First-principles data

We ran r2SCAN on TlAsS2 [P21/c] and found that its computed bandgap is 1.93 eV. When it is measured, the band gap is 1.8 eV (lorandite).

When trigonal Be$_{2}$MgP$_{2}$ [P$\bar{3}$m1] is calculated with AFQMC on cohesion (against r2SCAN), the AFQMC correction to the cohesive energy is -0.04 eV atom⁻¹.

We ran r2SCAN on orthorhombic Cu$_{2}$AsTe [Pmm2] and found that its crystallographic density D$_{x}$ is 6.76 g/cm³, its E$_{hull}$ (compound itself excluded from the hull) is 142 meV/atom, its atomization energy per atom is 3.15 eV atom⁻¹ and its DOS at the Fermi level is 0.45 per eV per atom.

When monoclinic CrMnK$_{2}$O$_{4}$ [Pc] is calculated with r2SCAN+U, the formation enthalpy is -1.98 eV atom⁻¹.

When PbFCl-type barium fluoride bromide is calculated with HSE06, the computed minimum direct band gap is 6.07 eV. As measured, it has an optical gap of 7.6 eV (excitation spectrum threshold).

We ran r2SCAN+rVV10 on tetragonal TlNaTe$_{2}$ [I4/mcm] and found that its computed bandgap is 0.00 eV.

We ran r2SCAN on orthorhombic Cu$_{2}$LiO$_{2}$ [Cmcm] and found that its atomic volume is 9.7 Å^3/atom.

When orthorhombic PdMnY [Imma] is calculated with r2SCAN, the highest magnetic moment on any atom is 3.82 Bohr magnetons, the saturation magnetization is 0.00 T, the Fermi-level spin polarization magnitude is 0.0 % and the E(lowest non-FM order) − E(FM) is -10.2 meV per magnetic atom.

When tetragonal AlCoRbAs$_{2}$ [P4$_{2}$/mmc] is calculated with r2SCAN+rVV10, the computed bandgap is 0.08 eV.

We ran r2SCAN on chalcopyrite copper gallium selenide and found that its average sound velocity v$_{m}$ is 2.67 km s⁻¹, its max. P-wave velocity V$_{P}$ over all directions is 4.82 km s⁻¹, its minimum acoustic velocity v$_{min}$ over all propagation directions is 1.90 km s⁻¹, its polycrystalline acoustic impedance is 25.0 MRayl and its minimum lattice thermal conductivity at 300 K (Cahill model) is 0.62 W/(m K).

When TlInS2 [I4/mcm] is calculated with HSEsol, the magnetic moment per atom is 0.00 μB per atom.

When rhombohedral UYAs$_{2}$ [R$\bar{3}$m] is calculated with PBE, the magnetic moment per atom is 0.00 μB per atom.